{"compound": "Sc6Fe2Pd", "space_group": "Immm", "method": "r2SCAN", "N(E_F) [per eV per atom]": 0.92}
{"compound": "C₁₀H₂₀O₃S₂", "space_group": "P1̄, No. 2", "method": "r2SCAN+rVV10 shifted to the HSE06 gap", "static refractive index n(0)": 1.66, "high-frequency dielectric constant ε_∞": 2.77, "index of refraction at 589 nm": 1.68, "static electronic birefringence": 0.078, "birefringence at a wavelength of 589 nm": 0.082, "Abbe coefficient": 51}
{"compound": "SrSn₂S₃", "space_group": "P2₁/c, No. 14", "method": "r2SCAN+rVV10", "E_form [eV atom⁻¹]": -1.13}
{"compound": "YUF₆", "space_group": "Fm3̄m, No. 225", "method": "r2SCAN+U", "energy offset ΔE to the next same-spin valence band [eV]": 0.00}
{"compound": "Sr₂Pd₄AuAs₃", "space_group": "P4̄m2, No. 115", "method": "r2SCAN", "As 4p orbital occupancy per atom": 3.9, "DOS-weighted average of E − E_F over occupied As 4p states [eV]": -3.55}
{"compound": "YbAu3Ga7", "space_group": "R-3c", "method": "r2SCAN", "volume [Å3/atom]": 18.3, "observed": "volume 18.17 Å³/atom (diffraction)"}
{"compound": "aluminum telluride", "space_group": "Cc, No. 9", "method": "r2SCAN+rVV10", "electron m* (∥ b) [m_0]": 0.44, "conduction-band effective mass normal to the (001) plane [m_0]": 0.45, "effective electron mass in the a direction [m_0]": 0.90}
{"compound": "Co3FeO8", "space_group": "Cc", "method": "HSE06", "highest Fe on-site moment magnitude within atom-centered spheres [μ_B]": 3.58, "highest Co on-site moment magnitude within atom-centered spheres [μ_B]": 1.01, "highest O on-site moment magnitude within atom-centered spheres [μ_B]": 0.22}